DFT results

Zn2PN3 (Cmc21) was studied in Boltzmann equation in r2SCAN, where its off-diagonal share of the lattice thermal conductivity at room temperature from r2SCAN Boltzmann transport equals 0.64 %, its ratio of maximum to minimum directional lattice thermal conductivity at room temperature from the Boltzmann transport equation with the r2SCAN functional equals 1.26, its smallest eigenvalue of the κ_L tensor at room temperature (r2SCAN-BTE) equals 26.75 W/m·K, its mean relative spectral width of the phonon modes at room temperature from Boltzmann transport theory at the r²SCAN level equals 1.06 % and its average lattice thermal conductivity at room temperature (r2SCAN) equals 29.96 W/m·K.
CaHg2Te3 (Cc) was studied in r2SCAN+rVV10, where its formation energy from the elements equals -0.60 eV atom⁻¹.
Within r2SCAN, CaMnSe2 (P-4m2) is found to have an atomic volume of 29.7 Å³ per atom.
Ca5Sb3 (P63/mcm) was studied in r2SCAN, where its atomic volume equals 31.0 Å³ per atom. In the lab, Ca5Sb3 (P63/mcm) shows a volume of 31.02 Å³/atom (diffraction).
Co2InU2 (P4/mbm) was studied in LDA, where its compression modulus equals 169 GPa.
Li2Ti3O6 (Fddd) was studied in r2SCAN, where its minimum plasma energy over polarizations equals 1.32 eV, its principal plasma energy ratio ħω_p,mid/ħω_p,max equals 0.96, its integrated solar absorptance A_sol of an optically flat surface equals 61 %, its visible light transmittance of a film 10 nm thick equals 95 %, its −ε′/ε″ (633 nm) equals 0.00 and its spectral reflectance at 633 nm equals 1 %.
Within r2SCAN+DMFT at 600 K with no U on the anions, paramagnetic, at long wavelengths, Mn3Se2S4 (P3m1) is found to have a long-wavelength refractive index from DMFT of 3.98.
Within r2SCAN+rVV10, the BiNi2Te(0001) surface (P-6m2) (treated as non-magnetic) is found to have a surface energy γ of 0.58 J m-2.
Within r2SCAN, GeO2 (I-43m) is found to have an optical permittivity ε_opt of 2.25, a lowest zone-centre optical mode frequency of 79 cm-1, a top of the phonon spectrum at Γ with the LO–TO correction applied of 955 cm-1 and an average frequency of the IR-active modes of 317 cm-1. As measured, GeO2 (P42/mnm) has an electronic permittivity of 4.4 (along c).
Ga2O6Sr3 (I4/mmm) (temperature: 300, grain: 20) was studied in Boltzmann equation in r2SCAN, where its directionally averaged lattice thermal conductivity κ_L at room temperature from the r2SCAN phonon BTE equals 5.65 W/m·K, its smallest eigenvalue of the κ_L tensor at room temperature (r2SCAN-BTE) equals 4.53 W/m·K, its ratio of maximum to minimum directional lattice thermal conductivity at room temperature from the Boltzmann transport equation with the r2SCAN functional equals 1.37, its mean relative spectral width of the phonon modes at room temperature from Boltzmann transport theory at the r²SCAN level equals 2.96 %, its off-diagonal share of the lattice thermal conductivity at room temperature from r2SCAN Boltzmann transport equals 9.63 % and its average lattice thermal conductivity at room temperature for a grain size of 20 nm (BTE, r2SCAN) equals 3.21 W/m·K.
Within r2SCAN, BaIn5Ir2 (Immm) is found to have a formation energy from the elements of -0.43 eV atom⁻¹.
the Hf2Se3(31-1) surface (Cc) was studied in r2SCAN+rVV10, where its surface energy γ equals 0.92 J m-2.